r²SCAN gives tetragonal ordered Cd₀.₈Hg₀.₂Te (space group No. 82) a heat of formation of -0.49 eV atom⁻¹. WC gives Mg3Ge2CN6 (space group C2/m) (remark: doubtful: it includes the strain energy of another functional's geometry) an alloy formation enthalpy from the R3̄m parent compounds MgCN₂ and MgGeN₂ of 396.7 meV per atom. HSE03 gives tetragonal InCuLa₄ (space group No. 123) (remark: doubtful: it relaxed to a cell whose proportions differ from the given one's by over 8%) a calculated band gap of 0.00 eV. rVV10 predicts that In3GaSe3S (space group Cm) (+1.5% uniaxial strain along [001], other dimensions held) (remark: without LO-TO splitting) has a highest-frequency Γ mode without LO–TO splitting of 259 cm^-1. In the lab, FePt (P4/mmm) shows an ordered moment of 2.8 μB (for Fe, by neutron diffraction, on a bulk sample). WC gives tetragonal FePt (iron platinum) (space group No. 123) (at the lattice parameters of TaPt) a N(E) within ~0.2 eV of EF of 0.773 states/eV per atom, an average electron speed at the Fermi level of 4.594 10⁵ m/s, a spin polarization near the Fermi level of -46.94 % and a maximum spin magnetic moment on a single atom of 3.132 Bohr magnetons. PBEsol+D3(BJ) predicts that In3S (space group R-3m) (on the lattice of In3Se) has a N(E) within ~0.2 eV of EF of 0.380 states/eV per atom and an average electron speed at the Fermi level of 8.271 10⁵ m/s. HSE06 predicts that orthorhombic HfY₃N₄ (space group No. 65) has a calculated band gap of 0.00 eV. PBEsol gives orthorhombic MoTiGe₄ (space group No. 65) an intrinsic resistivity at 300 K of 17.8 uOhm cm.